Computed values

| crystal | symmetry | expt. | functional | result |
|---|---|---|---|---|
| CsLaSe₂ | R-3m | - | Boltzmann equation in r2SCAN | Wigner coherence term as a fraction of the total lattice thermal conductivity at 300 K (r2SCAN, Boltzmann transport) 2.86 %; κph anisotropy ratio (max/min, 300 K, r2SCAN-BTE) 1.67; 300 K lattice thermal conductivity (LTC) in the lowest-κ direction from r2SCAN Boltzmann transport calculations 1.42 W m⁻¹ K⁻¹; mode-averaged phonon linewidth normalized by frequency at 300 K with the r2SCAN meta-GGA 2.1 %; isotropic average of the lattice thermal conductivity at 300 K at the r2SCAN level 2.06 W m⁻¹ K⁻¹ |
| double perovskite barium indium niobate | - | - | HSE06 hybrid DFT | calculated minimum direct energy gap 5.25 eV; calculated band gap including spin-orbit coupling 5.20 eV; ρ 6.76 g/cm3; energy relative to the most stable decomposition products -55 meV atom⁻¹ |
| Fe₆ZnInN₂ | R-3m | - | r2SCAN meta-GGA | bulk modulus K 159 GPa |
| Zr₅MnSb₂ | I4/mcm | - | r2SCAN meta-GGA | calculated band gap 0.00 eV |
| Al₂GeS | I-42d | - | r2SCAN meta-GGA | BTE-calculated LTC along the a axis at 300 K using r2SCAN 16.37 W m⁻¹ K⁻¹; component of the lattice thermal conductivity tensor along b at 300 K (DFT-r2SCAN, BTE) 16.37 W m⁻¹ K⁻¹; c-axis κ_lat at 300 K from first-principles Boltzmann transport (r²SCAN) 17.39 W m⁻¹ K⁻¹; phonon mean free path at which the normalized cumulative κL reaches 0.5 (BTE with r2SCAN, T = 300 K) 149.1 nm; isotope-pure κph at T = 300 K, averaged over directions (BTE, r2SCAN) 17.47 W m⁻¹ K⁻¹; proportion of heat-carrying phonon scattering due to four-phonon interactions in an r2SCAN BTE calculation at 300 K 7.0 % |
| TbAu2TlAs2 | P-3m1 | - | r2SCAN meta-GGA | cell volume per atom 23.9 Å³/atom |
| BaGa₂As₂ | P2₁/c | - | HSE06 with spin-orbit coupling | HSE06 direct–fundamental gap difference including SOC 0.14 eV; spin–orbit lowering of the HSE06 gap Eg 0.07 eV |
| AgHg₂GaS₄ | Pmn2₁ | - | HSE06 hybrid DFT | calculated band gap 1.28 eV |
| Na3SbO4 | P2/c | volume = 12.21 Å³/atom (diffraction) | r2SCAN meta-GGA | cell volume per atom 12.1 Å³/atom |
| Al₂SeS₂ | I4₁md | - | r2SCAN+rVV10 | cell volume per atom 24.0 Å³/atom |
| TlPbPS₄ | Pnma | - | BSE on r2SCAN | S K-edge linear dichroism 0.25 Mb; BSE core-exciton binding energy of the first S K-edge peak -0.8 eV |
| Ti₁₀Ge₃As₃ | P-62m | - | r2SCAN meta-GGA | net magnetic moment μ 0.00 Bohr magnetons per atom |
| Pd12Te | R-3 | - | GGA-PBEsol | shear modulus 41 GPa; E 116 GPa |
| olivine-type Mg₂SiSe₄ | - | - | r2SCAN meta-GGA | κL along the highest-κ direction at 300 K (r2SCAN, BTE) 3.96 W m⁻¹ K⁻¹ |
| Mn3Fe | Pmmm | - | r2SCAN+rVV10 | energy gain of noncollinear order over the lowest collinear state 0.0 meV per magnetic atom; noncollinear stabilization energy with the crystal structure held fixed 0.0 meV per magnetic atom; noncoplanar stabilization energy relative to the most stable coplanar or collinear spin configuration 0.0 meV per magnetic atom; E(trial's own order) − E(lowest order found, collinear or not) 0.0 meV per magnetic atom; m_net per magnetic atom (spins free to rotate) 1.38 μ_B; magnetization allowing for noncollinear spins 1.24 T |
| antifluorite potassium monoxide (110) surface | - | - | r2SCAN meta-GGA | surface energy γ 0.33 J m⁻² |